First-principles data

a-SiO2 (4.1 OH/nm²), reaction O-H* + Hf(MeCp)2Me(OMe) → O-Hf(MeCp)2Me* + MeOH (Hf(MeCp)2Me(OMe) = methoxo(methyl)bis(methylcyclopentadienyl)hafnium), cell footprint 1.45 nm², gas pressure set to 10 Pa by transition-state theory on optB88-vdW//r²SCAN+rVV10 (remark: r2SCAN+rVV10 missed its lab check on sticking probabilities; one patch of a glass that a learned potential made; the reference surface relaxed to a lower form; the slab has a lower form) => log10 of the rate constant of the reaction from the adsorbed state in s⁻¹ (250 °C) 4.4
H2_ads → 2 H_ads on Ru(0001) (CO precoverage = 9.8 nm⁻²), simulation cell of 1.02 nm² in the surface plane by harmonic transition-state theory on r²SCAN+rVV10//rev-vdW-DF2 (remark: the same calculation in rev-vdW-DF2 missed its lab check on clean surfaces' barriers) => log10 of the forward rate constant in s⁻¹ (200 °C) 13.0, log10 of the forward rate constant in s⁻¹ (300 °C) 13.1, log10 of the forward rate constant in s⁻¹ (400 °C) 13.1, log10 of the backward rate constant in s⁻¹ (300 °C, per site at unit coverages) 7.3, log10 of the reaction probability per collision from the gas (300 °C, if the layer doesn't block it) 0.0
gas-phase dissociation NEtMe → MeN=CH2 + CH3, parent molecule: ethylmethylaminyl radical by B2GP-PLYP-D3(BJ)//ωB97X-D3(BJ) (remark: not checked against measurements) => bond dissociation energy at 0 K 0.95 eV
SiFN(CH3)2(ads) → SiN(CH3)2(ads) + F(ads) on hexagonal MoSi2(10-11) (Si termination) by harmonic transition-state theory on r²SCAN+rVV10//rev-vdW-DF2 (remark: the same calculation in rev-vdW-DF2 missed its lab check on barriers) => log10 of the forward rate constant in s⁻¹ (200 °C) 4.0, log10 of the forward rate constant in s⁻¹ (300 °C) 5.8, log10 of the forward rate constant in s⁻¹ (400 °C) 7.0, log10 of the backward rate constant in s⁻¹ (300 °C, per site at unit coverages) 5.3
O-vacancy defect in a-In-Ga-Zn-O of metal composition In:Ga:Zn = 1:1:2 (atomic), electron chemical potential at the CBM, ½O2 as the reservoir by HSE06 (remark: a learned potential made the glass; not checked against measurements) => standard deviation over samples of the formation energy at the most stable site (charge +2) 0.26 eV, standard deviation over samples of the formation energy at the most stable site (charge 0) 0.17 eV
tetragonal (P42/nmc) ZrO2 with Y on 6.25% of the cation sites and compensating vacancies on 1.56% of the O sites, clamped to the polar phase's (111) plane at +2% biaxial strain, in its own lowest orientation, one quasi-random Zr30Y2O63 cell by r²SCAN+rVV10 (remark: not checked against measurements; the tetragonal cell is distorted, and is tetragonal only on average) => shortest edge of the pseudocubic cell 5.130 Å, middle edge of the pseudocubic cell 5.139 Å, longest edge of the pseudocubic cell 5.244 Å
Si3Ge in the P-4m2 structure with 2.08% substitution of Si by Bi (7.5×10²⁰ cm⁻³), ordered alloy, periodic array of neutral dopants, site beside 2 Si and 2 Ge, at the undoped r2SCAN lattice, site symmetry mm2, no spin-orbit coupling by TASK on r²SCAN geometries (remark: not checked against measurements; another form is close in energy, and other methods may prefer it) => shift of the valence band edge on doping (aligned at the host's cores) -0.031 eV, spectral weight kept by the valence band edge 98 %, share of the valence band edge on Bi 2.8 %, shift of the conduction band edge on doping (aligned at the host's cores) -0.052 eV, spectral weight kept by the conduction band edge 98 %, share of the conduction band edge on Bi 1.7 %
180° domain wall on (010) in polar orthorhombic (Pca21) HfO2, tetragonal pattern unchanged, polar layers kept in register, -1% biaxial strain in the plane normal to the polar axis by r²SCAN+rVV10 (remark: not checked against measurements) => calculated band gap (of a single domain, on the supercell's k-mesh) 4.99 eV, calculated band gap (with the walls, on the supercell's k-mesh) 4.89 eV, valence band edge relative to a single domain's 0.12 eV, conduction band edge relative to a single domain's 0.02 eV
YRh5 (space group P6/mmm) by PBEsol (remark: the lattice has imaginary phonons at 295 K in one or more functionals) => lattice constant a 5.152 Å, lattice constant c 4.2666 Å; vs observed: a = 5.141, c = 4.294 Å (diffraction)
gas-phase dissociative ionization e⁻ + AlH(OiPr) → AlH + OiPr⁺ (rearranged) + 2 e⁻ by B2GP-PLYP-D3(BJ)//ωB97X-D3(BJ) (remark: not checked against measurements) => thermochemical threshold energy at 0 K 9.18 eV
an isolated pair of neutral Be and Mo atoms, lowest electronic state found, spin-unrestricted by scalar-relativistic r²SCAN (remark: spin-contaminated, so the true ground state's may differ) => net number of unpaired spins (1.2 Å apart) 2, net number of unpaired spins (1.6 Å apart) 4, net number of unpaired spins (1.8 Å apart) 4
free Re⁰ atom, lowest-energy spin-unrestricted solution found by scalar-relativistic r²SCAN => highest occupied orbital energy -4.91 eV
amorphous 1:3:2 indium-gallium-zinc oxide, O atom (bonded to 1 In, 1 Ga and 2 Zn; 2.37 Å from the defect) at an O vacancy holding two H (charge +2; as one H on metal and a hydroxyl; the missing O was bonded to 1 In, 1 Ga and 2 Zn; nearest metals Ga at 1.7 Å, Zn at 2.1 Å, Zn at 2.3 Å, In at 2.8 Å and Ga at 3.5 Å) by r2SCAN (remark: not checked against measurements; a learned potential made the glass; without the cell's charged background, about 0.2 eV higher per unit of positive charge; with the core hole its sign may differ) => initial-state O 1s binding-energy shift (relative to its element's mean in the defect-free film) -0.13 eV, initial-state O 1s binding-energy shift (relative to the same atom without the defect) 0.11 eV
Cl on O's site in amorphous In-Ga oxide (In:Ga = 1:1), at an O site originally bonded to Ga at 1.84 Å, Ga at 1.86 Å, In at 2.08 Å, Fermi level at the conduction band minimum, against ½Cl2 and ½O2 by DD-PBE0 (remark: a learned potential made the glass; not checked against measurements; one site in one model; includes a lasting rearrangement of the glass) => formation energy (charge +1) 2.24 eV
substitutional Ag on the W site in amorphous W2C, arithmetic mean over sites by PBEsol on r²SCAN geometries (remark: not checked against measurements; a learned potential made the glass; only 1 site gave a value; sites were chosen for an easy hop of the host's atom) => binding energy to a neighbouring W vacancy (positive if they attract) -0.68 eV, barrier to hop into a neighbouring W vacancy 0.66 eV, activation energy of the vacancy hop relative to W's own (barrier difference less binding) 0.39 eV
amorphous In-Ga-Zn oxide (In:Ga:Zn = 3:2:1), In atom (bonded to 5 O at 2.06 to 2.20 Å), defect-free, quenched sample 1 by r2SCAN (remark: such values missed their lab check, which had only other elements; a learned potential made the glass; the sign means little, as η is near 1) => quadrupole coupling C_Q of ¹¹⁵In 106 MHz, field-gradient asymmetry η 0.97
Ru ad-cluster of 6 atoms on Rh(111), lowest-energy structure found, unreacted with the surface by RPBE (remark: the same calculation in r2SCAN+rVV10 missed its lab check) => binding energy per atom against isolated adatoms (positive if bound) 0.89 eV, energy to detach one atom as an isolated adatom 1.36 eV, energy per atom relative to the bulk metal 1.10 eV, binding energy per atom against free atoms (positive if bound) 4.87 eV, energy to split into adsorbed clusters of 4 and 2 atoms 1.55 eV, energy to split into adsorbed clusters of 3 and 3 atoms 1.74 eV
the gas-phase dissociative electron attachment e⁻ + C3H8 → nPr⁻ + H, parent molecule: propane by ωB97M-V//ωB97X-D3(BJ) (remark: not checked against measurements) => thermochemical threshold energy at 0 K 4.36 eV
an isolated pair of neutral Mg and Te atoms, lowest electronic state found, spin-unrestricted by scalar-relativistic r²SCAN => net number of unpaired spins (2.2 Å apart) 0.00, net number of unpaired spins (2.4 Å apart) 0.00
gas-phase insertion Pt(CH3)2(cod) + SiF2 → Pt(SiF2CH3)(CH3)(cod), cod: 1,5-cyclooctadiene by r²SCAN-D4//ωB97X-D3(BJ) (remark: the same calculation in ωB97M-V missed its lab check on transition metals' reaction enthalpies) => reaction enthalpy at 298 K -270.6 kJ/mol
Si(110) with a monolayer of H (one on each outermost Si atom), etch step (*Si)(*SiH)SiCl2 + HCl(g) → (*Si)SiCl3 + *SiH2 (HCl breaking the Si-Si chain bond; once the site has reacted with 1 HCl), periodic slab with a lateral area of 1.25 nm² by HSE06-D3(BJ)//r²SCAN+rVV10 (remark: its k-points omit Γ, so the gap may be too wide) => calculated gap of the thin slab with its surface states (before the step) 2.47 eV, highest occupied level of the slab (before the step, relative to vacuum) -5.81 eV, lowest unoccupied level of the slab (before the step, relative to vacuum) -3.34 eV, calculated gap of the thin slab with its surface states (at the transition state) 2.12 eV, calculated gap of the thin slab with its surface states (with the products adsorbed) 2.11 eV
gas-phase reaction SiBr(CH3)3 → Si(CH2)(CH3)2 + HBr by transition-state theory on ωB97M(2)//PBE0-D3(BJ) with Lindemann falloff (remark: the same calculation in ωB97M-V missed its lab check on main-group rates; the saddle lies below the separated products) => log10 of the rate constant in s⁻¹ (300 °C, in 100 Pa of N2) -14.1
clean NiAl(110) surface, surface Ni atom (bonded to H, 6 Al and 4 Ni, and to 2 B of the adsorbate; level with the adsorbate-free surface's top heavy atom) beside reacted B2H6 (split into B2H5 (on Al and Ni) and H (on Ni)), coverage = 1.08/nm2 by r²SCAN+rVV10 (remark: other products may be lower) => bond length Ni-H 1.75 Å, shortest bond length Ni-Al 2.48 Å, longest bond length Ni-Al 2.61 Å, shortest bond length Ni-Ni 2.86 Å, longest bond length Ni-Ni 2.94 Å, shortest bond length Ni-B (to the adsorbate) 2.09 Å
Al(C2H5)(acetylacetonate) adsorbed on Al/Ir-terminated IrAl(110), acac: acetylacetonate by optB88-vdW//rev-vdW-DF2 (remark: the same calculation in rev-vdW-DF2 missed its lab check) => formation energy (against Al(s), CH4(g), H2O(g) and H2(g)) 2.14 eV